Crystal; Space group; System; Functional; Remark; Result; experiment
RbTl2InBr4; P2/m; -; DFT-r2SCAN; -; "lattice constant a 8.238 Å; lattice constant b 4.761 Å; lattice constant c 8.240 Å; density 5.060 g/cm³; mean distance to the nearest neighbour 3.350 Å; β of the conventional cell 109.5 °"; -
In2Al2NAs3; Amm2; -; DFT-r2SCAN; -; energy of formation -0.39 eV/atom; -
Li2TaNbSe6; #146; -; DFT (LDA); doubtful: it includes the strain energy of another functional's geometry; energy of mixing from LiTaSe3 and LiNbSe3 in the R3c structure -0.471 meV/atom; -
La2Ge2Se; R-3m; -; DFT-r2SCAN; without LO-TO splitting; top optical phonon 167 cm-1; -
FeAuF6; #148; (10-10) biaxial strain, ε = +0.8%; r2SCAN+rVV10; -; volume 12.9 Å³/atom; -
Sc3Sb2Se; #164; -; DFT-r2SCAN; -; "density 5.338 g/cm³; mean distance to the nearest neighbour 2.857 Å; lattice constant a 4.055 Å; lattice constant c 9.990 Å; mean distance from the Sc site to its 6 nearest neighbours 2.874 Å"; -
In2GaAlP4; R3m; -; DFT-PBEsol; -; volume 22.8 Å³/atom; -
Ge6SiC; P3m1; -1.5% biaxial strain in the (0001) plane; DFT-r2SCAN; -; volume 19.2 Å³/atom; -
ZnPS3; #12; -; rVV10; without LO-TO splitting; top optical phonon 525 cm-1; highest zone-centre phonon 578 cm⁻¹ (at room temperature, by Raman spectroscopy, on a single crystal)
Sr2Al3Ge; R-3m; -; PBEsol+D3(BJ)+SOC; -; density of states within about 0.2 eV of the Fermi level 0.440 states/eV per atom; -
La3P2S; #12; -; DFT-HSE06; -; calculated band gap 0.00 eV; -
TiAuAl; Immm; -; DFT-PBEsol; -; phonon-limited resistivity at 300 K 38.5 μΩ cm; -
SnSTe; #156; -; rVV10; -; energy of formation -0.21 eV/atom; -
ZrCuGa2; #129; -; DFT-PBEsol; -; volume 16.2 Å³/atom; -
Cs4H3F; I4/mmm; -; DFT-HSE06; -; energy of formation -0.81 eV/atom; -
YRhPtPd; #47; at the lattice parameters of ScRhPtPd; DFT-r2SCAN; -; "density of states within about 0.2 eV of the Fermi level 0.911 states/eV per atom; mean Fermi velocity 3.857 10⁵ m/s; Drude plasma energy (mean over directions) 5.431 eV; resistivity times mean free path, ρλ (mean over directions) 7.707 10⁻¹⁶ Ω m²"; -
BiSbSe3; #10; -; r2SCAN+D3(BJ); -; mean electron mass 0.14 m_e; -
Li2NbBiO6; R-3; -; SevenNet-0 (machine-learned potential); -; "elastic constant C44 67.47 GPa; Poisson's ratio (Hill average) 0.242; longitudinal speed of sound in a polycrystal 5.413 km/s; transverse speed of sound in a polycrystal 3.156 km/s; elastic Debye temperature 458.5 K"; -
MgNbRuIr; #216; -; DFT-PBEsol; without LO-TO splitting; top optical phonon 335 cm-1; -
Ti4S2Se5Te; #156; -; r2SCAN+rVV10; -; "lattice constant a 3.532 Å; lattice constant c 24.43 Å; density 4.897 g/cm³; mean distance to the nearest neighbour 2.523 Å"; -
SrCaO4; #5; -; DFT (LDA); without LO-TO splitting; top optical phonon 896 cm-1; -
Ta2CoAl3; #166; +1% [11-20] uniaxial strain, lateral dimensions fixed; SevenNet-l3i5 (machine-learned potential); -; "energy relative to the unstrained cell 1.151 meV/atom; uniaxial stress, positive in tension 2.464 GPa"; -
HgZn5S6; #156; -; DFT-r2SCAN; -; energy of formation -0.85 eV/atom; -
Cs2KNaOI2; #71; (001) biaxial strain, ε = +2.4%; N12; -; "mean electronic relative permittivity 3.047; long-wavelength refractive index (mean over directions) 1.746"; -